r²SCAN gives YPt₂Al (R3̄m) a room-temperature resistivity of 13.8 uOhm cm.
r²SCAN gives ZrTiSi (Ima2) a room-temperature resistivity of 28.2 uOhm cm.
PBEsol gives W₂RuPt (I4/mmm) a room-temperature resistivity of 9.4 uOhm cm.
r²SCAN predicts that ordered Hf₁.₅Zr₀.₅Rh (P4/mmm) has a room-temperature resistivity of 35.5 uOhm cm.
PBEsol predicts that Cu5InTe (P4/mmm) (on the lattice of Ni5InTe) has a room-temperature resistivity of 10.3 uOhm cm.
PBEsol predicts that Nb3Pd (Pm-3n) (remark: doubtful) has a room-temperature resistivity of 244.2 uOhm cm.
r²SCAN gives MgNbGa2 (P4/mmm) a room-temperature resistivity of 24.1 uOhm cm.
PBEsol gives Ta₃Mo₅ (Fmmm) a room-temperature resistivity of 5.1 uOhm cm.
PBEsol gives Mg₂Pd₂Al (Immm) a room-temperature resistivity of 9.3 uOhm cm.
PBEsol predicts that cubic LuH₂ (+1.5% [001]/[110] shear strain) has a room-temperature resistivity of 11.6 uOhm cm. In experiments on unstrained LuH2 (cubic fluorite, Fm-3m), the resistivity is 9.3 μΩ cm (295 K, four-probe resistivity).
r²SCAN predicts that ordered Hf₁.₅Zr₀.₅CN (P4mm) (in the Hf₃TiC₂N₂ lattice) has a room-temperature resistivity of 11.5 uOhm cm.
PBEsol gives LaScNi₄In₂ (P6̄m2) (in the LaYNi₄In₂ lattice) a room-temperature resistivity of 27.5 uOhm cm.